Computed values

We ran r2SCAN+rVV10 on Ag8In7IrTe8Se8 (C2) and found that its net magnetic moment μ is 0.00 Bohr magnetons per atom.

We ran r2SCAN on Nd4O4Se3 (Amm2) and found that its volume per atom is 20.1 A^3/atom. In the lab, it shows a volume of 19.66 Å³/atom (293 K, diffraction).

When Pr7UN8 (Fm-3m) is calculated with r2SCAN+rVV10, the compression modulus is 155 GPa.

We ran r2SCAN on YAlGeO5 (Pbam) and found that its compression modulus is 199 GPa.

When Ta2NbTe6(20-1) surface (Cm, No. 8) is calculated with r2SCAN+D4, the surface energy is 0.18 J/m^2.

We ran HSE06 on LaAl3O6 (C2/c, No. 15) and found that its E_f is -3.21 eV per atom.

When Li3Ni2Al4 (P-3m1, No. 164) is calculated with r2SCAN, the E_f is -0.41 eV per atom.

We ran TASK on alpha-PbO2-type titanium(IV) oxide and found that its excess of the minimum direct energy gap over E_g (DFT, TASK functional) is 0.01 eV.